Calculated properties

compound & symmetry & functional & result & expt. \\
\hline
AsRhSr$_{2}$ & P2$_{1}$/m, No. 11 & r2SCAN+rVV10 & ε′(633 nm) 4.0; ε″(633 nm) 13 & - \\
MnScZr$_{2}$ & I4/mmm, No. 139 & r2SCAN & EFG V$_{zz}$ (Sc) 0.63 ×10²¹ V/m²; scandium electric field gradient (EFG) asymmetry parameter 0.00; magnitude of e²qQ/h at the Sc site 3.36 MHz; highest NQR transition frequency for Sc 0.720 MHz; EFG V$_{zz}$ (Zr) 0.09 ×10²¹ V/m²; zirconium electric field gradient (EFG) asymmetry parameter 0.00 & - \\
CoSe$_{2}$Ta & P2$_{1}$/c, No. 14 & r2SCAN+rVV10 & electronic density of states at the Fermi level N(E$_{F}$) 0.10 per eV per atom & - \\
N$_{3}$SnZr$_{4}$ & P6$_{3}$/mmc, No. 194 & r2SCAN & calculated band-gap energy (incl. SOC) 0.00 eV & - \\
LaPd$_{2}$Sb$_{2}$Sr & P$\bar{3}$m1, No. 164 & r2SCAN+rVV10 & lightness in the CIE L*a*b* color space 70; CIE a* -3; b* value 8; metric chroma C*$_{ab}$ 9 & - \\
LaPPd$_{2}$Pt & P4/nmm, No. 129 & r2SCAN & occupation n_5d per Pt atom 8.9; band center ε_5d − E$_{F}$ of occupied Pt states -3.74 eV; occupation n_3p per P atom 3.6; band center ε_3p − E$_{F}$ of occupied P states -4.52 eV & - \\
B$_{2}$MgMn$_{2}$O$_{6}$ & R3, No. 146 & r2SCAN+U & mean Mg Bader volume 4.8 Å^3; mean Mn Bader volume 10.1 Å^3; mean B Bader volume 1.6 Å^3; mean O Bader volume 13.7 Å^3 & - \\
C$_{18}$H$_{18}$N$_{4}$NiO$_{6}$ & P$\bar{1}$, No. 2 & r2SCAN+rVV10 & elastic stiffness C45 -1.5 GPa; elastic stiffness C46 -2.5 GPa; elastic stiffness C56 1.6 GPa & - \\
I$_{6}$KNa$_{2}$Pu & R3, No. 146 & r2SCAN+rVV10 & site-projected magnetic moment of Pu 4.93 μ_B & - \\
BiSi$_{3}$Zr$_{5}$ & P6$_{3}$/mcm, No. 193 & r2SCAN & mean Zr Bader volume 16.0 Å^3; mean Si Bader volume 24.8 Å^3; mean Bi Bader volume 24.9 Å^3 & - \\
GeNbRu & Pnma, No. 62 & r2SCAN & occupation n_4p per Ge atom 2.8; band center ε_4p − E$_{F}$ of occupied Ge states -3.98 eV & - \\
CoCr$_{2}$S$_{3}$Se & Imm2, No. 44 & r2SCAN shifted to the HSE06 gap & calculated absorption onset energy minus bandgap 0.50 eV; threshold energy for direct absorption of 10 per micrometer 1.98 eV; direct contribution to the absorption coefficient at 589 nm 40 per μm; photovoltaic efficiency limit of a 0.5 μm film from direct optical transitions 17.5 % & - \\
Sr(H2PO2)2 & C2/c & r2SCAN+rVV10 & average Sr Bader charge 1.70 e; average H Bader charge -0.59 e; average P Bader charge 3.44 e; average O Bader charge -1.56 e & - \\
layered perovskite Li$_{2}$O$_{7}$SrTa$_{2}$ & I4/mmm, No. 139 & HSE06 & calculated band gap 3.69 eV & band gap = 3.9 eV (powder, diffuse reflectance) \\
lithium formate monohydrate (CH$_{3}$LiO$_{3}$) & - & r2SCAN+rVV10 & energy above hull (E$_{hull}$) 68 meV atom⁻¹; atomization energy per atom 4.41 eV atom⁻¹; calculated density 1.59 g/cm3 & - \\
Ag$_{6}$BaSr$_{5}$ & Cmmm, No. 65 & r2SCAN & average volume per atom 30.3 Å³ per atom & - \\